DFT results

ordered GaP0.5As0.5 in Pmn21, no. 31 (-2% biaxial strain in the (001) plane) was studied in mBJ, where its hole mass (harmonic mean over directions) equals 0.252 m_e.
Within PBEsol, NaFeO2 in C2/m, no. 12 is found to have a volume of 10.5 Å³ per atom. Experimentally, NaFeO2 (Pna21) has a volume of 13.60 Å³/atom (diffraction).
Within MEAM (force field), MnFeNi2 in C2/m, no. 12 (remark: not the ground state) is found to have a volume of 11.6 Å³ per atom.
PdNiGe2 in Pmn21 was studied in PBEsol, where its volume equals 14.6 Å³ per atom.
A sheet of SnO (-1% biaxial strain in its plane) was studied in PBE, where its ionization energy equals 5.21 eV.
RuFe in Cmmm was studied in LAK, where its magnetic moment equals 2.16 μB per atom.
Sr2RhO2S2 in Imm2, no. 44 (+1.5% uniaxial strain along [001], other dimensions held) was studied in PBE, where its density of states within about 0.2 eV of the Fermi level equals 0.433 states/eV per atom, its spin polarisation near the Fermi level equals -54.73 %, its largest spin moment on one atom equals 0.386 μB, its energy relative to the unstrained cell equals 1.752 meV/atom and its uniaxial stress, positive in tension equals 2.098 GPa.
Within PBEsol, NbVC2 in R3m, no. 160 (on the lattice of NbSiC2) is found to have a resistivity times mean free path, ρλ (in the basal plane) of 10.86 10⁻¹⁶ Ω m² and a resistivity times mean free path, ρλ (along c) of 12.70 10⁻¹⁶ Ω m².
CuCr4FeS8 in F-43m was studied in LDA (remark: doubtful: it includes the strain energy of another functional's geometry), where its formation energy equals -0.83 eV per atom.
Hf6TaC4N3 in R3m, no. 160 was studied in PET-OMat-S (machine-learned potential), where its formation energy equals -1.25 eV per atom.
Within PBEsol, TiSiC2 in P63mc, no. 186 (-3% biaxial strain in the (0001) plane, other dimensions held) (remark: without LO-TO splitting) is found to have a highest zone-center phonon of 846 cm⁻¹.
Within PET-OMat-S+D3(BJ) (machine-learned potential), tetragonal PbTiO3 in P4mm, no. 99 (-1.6% uniaxial strain along [110]) is found to have a volume of 13.1 Å³ per atom. In experiments on unstrained PbTiO3 (P4mm), the volume is 12.66 Å³/atom (90 K, diffraction).
GaAl5P6 in P3m1, no. 156 was studied in HSE06@PBE, where its computed band gap equals 2.44 eV.
Within PET-OMAD-S (machine-learned potential), Zr4InAlN2 in P-6m2 (+1% biaxial strain in the (0001) plane) is found to have an energy relative to the unstrained cell of 2.553 meV/atom and a mean in-plane stress, positive in tension of 2.392 GPa.
CsMo2Se6 in Fd-3m, no. 227 was studied in PBE, where its density of states within about 0.4 eV of the Fermi level equals 0.817 states/eV per atom.
Within PBEsol, PbSnO2 in R3m, no. 160 is found to have a volume of 18.0 Å³ per atom.
Within PBEsol, ErZnPb in F-43m (+1.5% biaxial strain in the (001) plane) (remark: not the ground state) is found to have a density of 9.737 g/cm³, a mean distance to the nearest neighbour of 2.899 Å, a shortest distance from Zn to its first shell of neighbours of 2.899 Å, a longest distance from Zn to its first shell of neighbours of 2.899 Å and a strain normal to the (001) plane of -0.935 %.
Within revTPSS, WPt in Pmma, no. 51 is found to have a computed band gap of 0.00 eV.
Within PBEsol, a sheet of ScTeCl is found to have an electron affinity of 4.97 eV.
SbB2As3 in Cmc21 (at 16 GPa) was studied in RPBE, where its density of states within about 0.4 eV of the Fermi level equals 0.175 states/eV per atom.
Within rigid-ion Morse (force field), BaSrTi2O6 in Fm-3m (+1% biaxial strain in the (110) plane) is found to have a volume of 12.6 Å³ per atom.
Within PBE, LuPd2 in I4/mmm is found to have a lowest optical phonon at the zone centre (negative if imaginary) of 104.2 cm⁻¹.
An isolated sheet of ordered SnS0.5Se1.5 was studied in PBE, where its formation energy equals -0.34 eV per atom.
Within LDA, Sn3S2Se in P-3m1, no. 164 is found to have a bulk modulus of 63 GPa.
Within GLLB-SC, ordered SnS1.25Se0.75 in P3m1, no. 156 (+3% biaxial strain in the (0001) plane) is found to have a hole mass (harmonic mean over directions) of 0.893 m_e.
An isolated sheet of ScSbS3 was studied in HSE06 (remark: doubtful), where its ionization energy equals 6.87 eV.
Within PBEsol+U, TaNb2VO10 in Pm (+2% uniaxial strain along [010]) (remark: doubtful: the differences between the cells may be largely numerical noise or rounding) is found to have an electron effective mass of 1.55 electron masses.
Within MACE-MPA-0 (machine-learned potential), CaHfAs2 in R-3m, no. 166 (+0.5% biaxial strain in the (0001) plane) is found to have a volume of 23.0 Å³ per atom.
TiBiAl2O6 in R3, no. 146 was studied in PET-OMat-S (machine-learned potential), where its lowest optical phonon at the zone centre (negative if imaginary) equals 125.1 cm⁻¹.
Within PBEsol, Ca2ZnAs2 in I4/mmm is found to have a lowest optical phonon at the zone centre (negative if imaginary) of 38.24 cm⁻¹.
Within PBEsol, ordered Cd0.5Zn0.5O in P3m1, no. 156 (-0.75% uniaxial strain along [0001]) is found to have a volume of 13.9 Å³ per atom.
Mo4Se3Te5 in Pm (+2% uniaxial strain along [010]) was studied in rVV10 (remark: doubtful: the average over energy may be far from the value at the Fermi level itself, and can even change the other way), where its density of states within about 0.4 eV of the Fermi level equals 0.373 states/eV per atom.